Compound	Space group	Case	Theory	Computed Eg [eV]	expt.
WHf₃Si₄	Pmm2	-	LAK	0.00	-
In₂PAs	P3m1	-	HSEsol	0.65	-
Sc₂GaN₃	P3̄m1	-	HSE06 hybrid DFT	1.92	-
WMoS₄	P6̄m2	-	GW (G₀W₀@LDA)	1.17	WMoS4 (alloy, P63/mmc): band gap = 1.4 eV (photoluminescence at ambient conditions)
MgZn7O8	R3m	-0.5% biaxial strain in the (10-10) plane	DFT (PBE)	0.78	-
LiMnO₂	P2/c	under 4 GPa	DFT (PBE)	1.09	-
HgZnSTe	P3m1	at 3 GPa	DFT (PBEsol)	0.00	-
CsKBr₂	P3̄m1	+1.5% biaxial strain in (0001), no Poisson relaxation	GW (G₀W₀@PBE)	6.63	-
Na₃PS₄	P4̄2₁c	-	HSE06@PBE	3.21	band gap = 4.05 eV (powder, UV-vis diffuse reflectance)
LaCuOSe	P4/nmm	+1% biaxial strain in the (001) plane	revPBE	1.73	unstrained LaCuOSe (tetragonal, P4/nmm): band gap = 2.82 eV (direct)
HfPN₃	Amm2	-	AM05	0.81	-
AlB₂P₂As	P3m1	+2% (101̄0) biaxial strain	DFT (PBE)	0.00	-
Ag₅PS₄I₂	Amm2	+2% (001) biaxial strain	r2SCAN+D3(BJ)	1.32	-
sinoite (Si₂N₂O)	-	-	DFT (PBEsol)	4.98	-
HfNbO₄	R3̄m	-	LDA (VWN)	0.00	-
cubic SrTiO₃	Pm3̄m	-3% [001] uniaxial strain	optB88-vdW	1.79	unstrained SrTiO3 (Pm-3m): band gap = 3.2 eV (bulk)